tetragonal K6ZnCdH10 [I-42m] (under biaxial strain of +1% in the (001) plane) was studied in DFT (PBEsol), where its calculated VBM–CBM gap equals 3.44 eV.
Within HSE12s, monoclinic Fe2Co7Pd3 [Cm] is found to have a DOS within ~0.4 eV of EF of 0.277 states/eV per atom, a DOS spin polarization near EF of -26.47 % and a highest spin moment of any atom of 3.582 Bohr magnetons.
Within DFT (PBEsol), orthorhombic Mg6Zr3Sc5 [Amm2] (Amm2 atomic arrangement with 62% mixed pairs) is found to have a volume per atom of 22.6 Å3/atom.
monoclinic C2H4As4 [Cc] was studied in PBEsol+D3, where its calculated VBM–CBM gap equals 1.37 eV.
Within r2SCAN meta-GGA, orthorhombic ZrFe5B2 [Immm] (FM state) is found to have a DOS within ~0.2 eV of EF of 0.332 states/eV per atom, a DOS spin polarization near EF of 3.25 % and a highest spin moment of any atom of 2.443 Bohr magnetons.
HfCrRuAl [F-43m] was studied in DFT (PBEsol), where its Poisson's ratio from the Hill-averaged bulk and shear moduli equals 0.263, its longitudinal sound speed in the polycrystalline material equals 5.621 km s⁻¹, its vt (polycrystal) equals 3.188 km s⁻¹ and its θD^el equals 427.6 K.
monoclinic MoTa2Nb4 [C2/m] (under an applied pressure of 9 GPa) was studied in DFT (PBEsol), where its calculated VBM–CBM gap equals 0.00 eV.
rhombohedral Sc3Ag3VS8 [R-3m] was studied in r2SCAN meta-GGA, where its net magnetization equals 0.07 μB per atom.
monoclinic AuAgBr5 [C2/m] (under biaxial strain of +0.8% in the (100) plane) was studied in EV93, where its DOS within ~0.2 eV of EF equals 0.350 states/eV per atom.
Within HSE06@PBE, HfSn4Se10 [P-3m1] (-0.75% biaxial strain in the (0001) plane) is found to have a calculated smallest valence-to-conduction band gap at the same k-point of 1.598 eV.
orthorhombic InB3N4 [Amm2] was studied in mTASK, where its calculated smallest valence-to-conduction band gap at the same k-point equals 1.547 eV.
Within SevenNet-l3i5+D3(BJ) (machine-learned potential), trigonal NaMgAsI6 [P312] is found to have an elastic stiffness c44 of 8.12 GPa, a Poisson's ratio from the Hill-averaged bulk and shear moduli of 0.316, a longitudinal sound speed in the polycrystalline material of 2.733 km s⁻¹, a vt (polycrystal) of 1.418 km s⁻¹ and a θD^el of 144.2 K.
Within PBEsol+DMFT, rhombohedral CsCrSe2 [R-3m] is found to have a highest long-lived on-site d-electron moment in the paramagnetic (PM) phase of 3.245 Bohr magnetons and a largest instantaneous d-shell magnetic moment of 3.441 Bohr magnetons.
As measured, unstrained NaUO4 (R-3m) has a volume of 13.28 Å³/atom (diffraction). NaUO4 [R-3m] (+2.4% biaxial strain in the (0001) plane) was studied in DFT (PBEsol), where its volume per atom equals 13.6 Å3/atom.
triclinic K2Sb2SSe3 [P1] (under an applied pressure of 8 GPa) was studied in SevenNet-l3i5 (machine-learned potential), where its volume per atom equals 24.0 Å3/atom.
Within HSE06+D3, monoclinic C2H4N2Se2 [P2_1/c] is found to have a calculated VBM–CBM gap of 2.63 eV.